DFT results

## bct tin (I4/mmm, No. 139)
DFT-r2SCAN results
V/N: 27.1 A^3/atom
experimental value: volume 29.51 Å³/atom (diffraction)

## Sr2MgWO6 (P4/mbm)
DFT-PBE results
remark: doubtful
V/N: 13.2 A^3/atom

## trigonal W3NbS7Se (P3m1, No. 156), (0001) biaxial strain, ε = -1%
PBE+D3(BJ) results
V/N: 17.7 A^3/atom

## trigonal Hf5S6Se4 (P3m1, No. 156)
SevenNet-0+D3(BJ) (machine-learned potential) results
V/N: 22.3 A^3/atom

## zincblende indium(III) phosphide, under uniaxial strain of -0.75% in the [110] direction
optB88-vdW results
V/N: 26.6 A^3/atom
experimental value: unstrained InP (F-43m): volume 25.27 Å³/atom (diffraction)

## hexagonal TiTa8AlC6 (P-6m2, No. 187), under uniaxial strain of -1% in the [11-20] direction
DFT-PBE results
V/N: 13.0 A^3/atom

## AlB2-type vanadium diboride (P6/mmm, No. 191)
MACE-MPA-0 (machine-learned potential) results
V/N: 7.8 A^3/atom
experimental value: volume 7.82 Å³/atom (diffraction)

## tetragonal WMo3 (P4/mmm, No. 123)
DFT-PBE results
V/N: 15.8 A^3/atom

## Hf2ZrCN2 (I4/mmm)
DFT-PBEsol results
V/N: 11.8 A^3/atom

## cubic Si3C5 (P-43m, No. 215), (001) biaxial strain, ε = -1.5%
Tersoff (force field) results
V/N: 9.0 A^3/atom

## orthorhombic Hf3Co2Si3 (Cmcm, No. 63), (001) biaxial strain, ε = +2%
PET-MAD-S 1.6 (machine-learned potential) results
V/N: 15.4 A^3/atom

## cubic Cs2KInI6 (Fm-3m, No. 225), (001) biaxial strain, ε = +1.2%
DFT-PBEsol results
V/N: 47.8 A^3/atom

## Ru2Al9 (P21/c), at 3 GPa
DFT-PBE results
V/N: 16.0 A^3/atom

## TiTa2IrCo8 (Cm), -2% biaxial strain in the (001) plane
PET-OMat-S (machine-learned potential) results
V/N: 11.9 A^3/atom

## LiGaSe2 (Pna21)
SevenNet-l3i5+D3(BJ) (machine-learned potential) results
V/N: 22.9 A^3/atom
experimental value: volume 22.98 Å³/atom (diffraction)

## orthorhombic TiZr2O6 (Immm, No. 71), under 7.5 GPa
PET-OMat-S+D3(BJ) (machine-learned potential) results
V/N: 10.1 A^3/atom

## orthorhombic Pd2GeSi (Pmn21, No. 31), (010) biaxial strain, ε = -1%
DFT-PBEsol results
V/N: 15.0 A^3/atom

## trigonal MgCd2S2Se (P3m1, No. 156)
SevenNet-l3i5 (machine-learned potential) results
V/N: 26.4 A^3/atom

## hexagonal Mn6SnBi (P-6m2, No. 187), (11-20) biaxial strain, ε = -1%
DFT-PBE results
V/N: 14.2 A^3/atom

## niggliite (PtSn)
DFT (LDA) results
V/N: 19.5 A^3/atom
experimental value: volume 19.78 Å³/atom (diffraction)

## alpha-Sr2VO4, (110) biaxial strain, ε = -0.75%
DFT-PBEsol results
V/N: 12.7 A^3/atom
experimental value: unstrained Sr2VO4 (I4/mmm): volume 13.22 Å³/atom (diffraction)

## rhombohedral Sn3PtS8 (R-3m, No. 166), (0001) biaxial strain, ε = +1.6%
DFT-PBEsol results
V/N: 23.1 A^3/atom

## trigonal calcium carbonate (P321, No. 150)
DFT-PBEsol results
V/N: 12.3 A^3/atom
experimental value: CaCO3 (R-3c): volume 12.22 Å³/atom (diffraction)

## cubic indium(III) arsenide (Pa-3, No. 205)
GFN1-xTB (tight binding) results
V/N: 24.0 A^3/atom
experimental value: InAs (F-43m): volume 27.79 Å³/atom (diffraction)

## LaYAl2O6 (Fm-3m)
MACE-MPA-0 (machine-learned potential) results
V/N: 10.7 A^3/atom

## rocksalt zirconium mononitride (Fm-3m, No. 225)
DFT (LDA) results
V/N: 11.6 A^3/atom
experimental value: volume 11.99 Å³/atom (diffraction)

## chalcopyrite CuAlS2 (I-42d)
PET-MAD-S 1.6+D3(BJ) (machine-learned potential) results
V/N: 18.1 A^3/atom
experimental value: volume 18.57 Å³/atom (diffraction)

## Ga2CS (R3m), -2% uniaxial strain along [0001]
r2SCAN+D3(BJ) results
V/N: 15.9 A^3/atom

## monoclinic Ta3Nb2C5 (C2/m, No. 12)
DFT-r2SCAN results
V/N: 11.2 A^3/atom

## tetragonal Li2PbPBi (P4mm, No. 99)
DFT-PBEsol results
V/N: 23.8 A^3/atom

## tetragonal LiSr4Mg (I422, No. 97), (100) biaxial strain, ε = -1.5%
MACE-MPA-0 (machine-learned potential) results
V/N: 42.5 A^3/atom

## rhombohedral silver(I) nitrate (R3m, No. 160)
SevenNet-l3i5 (machine-learned potential) results
V/N: 13.4 A^3/atom
experimental value: AgNO3 (Pbca): volume 12.97 Å³/atom (diffraction)